{"compound": "CaMgPd2Ga2", "space_group": "P-3m1", "method": "GGA-PBEsol", "ΔE_f [eV per atom]": -0.68}
{"compound": "ordered Sc0.5In0.25Al0.25N", "space_group": "R3m, No. 160", "method": "AM05", "orientationally averaged effective hole mass (harmonic average) [m_e]": 0.548}
{"compound": "RhCuTe4", "space_group": "P2/m", "method": "MACE-MPA-0 (machine-learned potential)", "cell volume per atom [Å^3/atom]": 25.9}
{"compound": "NaLi2BiI6", "space_group": "R3", "system": "+3% biaxial strain in the (0001) plane, other dimensions held", "method": "LDA", "calculated E_g (direct) [eV]": 2.572}
{"compound": "BaLa2ZnO5", "space_group": "I4/mcm", "method": "r²SCAN", "average electronic part of the relative permittivity": 4.453, "static refractive index n(0) averaged over directions": 2.110, "Δn (n_e − n_o)": -0.029}
{"compound": "gold aluminum sulfide AuAlS2", "space_group": "C2/c, No. 15", "system": "(001) biaxial strain, ε_∥ = +1.5%, ε_⊥ = 0", "method": "r²SCAN", "average nearest-neighbour interatomic distance [Å]": 2.361, "minimum first-shell distance around Al [Å]": 2.383, "longest Al bond length in the first coordination shell [Å]": 2.537}
{"compound": "C1 Ge1 V2", "space_group": "R3m, No. 160", "method": "BLYP", "electronic DOS in a window of about ±0.2 eV centered on the Fermi energy [states/eV per atom]": 0.742, "average v_F [10⁵ m/s]": 2.768, "total energy with respect to the P63/mmc structure [meV/atom]": 38.81}
{"compound": "Ca-Y-Cu compound CaYCu4", "space_group": "F-43m, No. 216", "method": "rSCAN", "electronic DOS in a window of about ±0.2 eV centered on the Fermi energy [states/eV per atom]": 0.535}
{"compound": "cesium hafnium fluoride Cs2HfF6", "space_group": "P-3m1, No. 164", "method": "LDA+SOC", "remark": "doubtful: it includes the strain energy of another functional's geometry", "ΔE_f [eV per atom]": -3.68}
{"compound": "hcp Pd", "space_group": "P63/mmc, No. 194", "method": "SevenNet-0 (machine-learned potential)", "cell volume per atom [Å^3/atom]": 15.5, "experiment": "Pd (Fm-3m): volume 14.75 Å³/atom (diffraction)"}
{"compound": "cobalt silicide Co3Si", "space_group": "Pm-3m, No. 221", "method": "AM05", "electronic DOS in a window of about ±0.2 eV centered on the Fermi energy [states/eV per atom]": 1.417, "average v_F [10⁵ m/s]": 1.936, "degree of spin polarisation around E_F [%]": -29.37, "maximum local spin moment [Bohr magnetons]": 0.347}
{"compound": "wurtzite AlSb", "method": "GGA-PBEsol", "calculated band gap [eV]": 0.97, "experiment": "AlSb (sphalerite, F-43m): band gap 1.58 eV (300 K, indirect)"}
{"compound": "BaZnO2", "space_group": "P3121", "system": "-3% uniaxial strain along [1-100], other dimensions held", "method": "GGA-PBEsol", "softest optical mode frequency at q = 0 (negative if unstable) [cm⁻¹]": 71.18}
{"compound": "cobalt niobium oxide CoNbO3", "space_group": "R-3, No. 148", "method": "GW (G0W0@r2SCAN)", "calculated band gap [eV]": 0.53}
{"compound": "Pd2PtAl", "space_group": "P4/mmm", "method": "GGA-PBEsol", "ΔE_f [eV per atom]": -0.57}
{"compound": "diamond (C)", "system": "under uniaxial strain of +1.2% in the [111] direction", "method": "PET-OMat-S (machine-learned potential)", "κ_l,avg (300 K) [W/mK]": 2116, "κ_L (⊥ c, 300 K) [W/mK]": 2136, "c-axis κ_lat at 300 K [W/mK]": 2076, "Tr(κ_L)/3 at 300 K with zero isotopic mass variance [W/mK]": 2993, "experiment": "unstrained C (Fd-3m): thermal conductivity 2200 W/(m K) (300 K); unstrained C (diamond, Fd-3m): thermal conductivity 2000 W/(m K) (293 K), thermal conductivity 2000 W/(m K)"}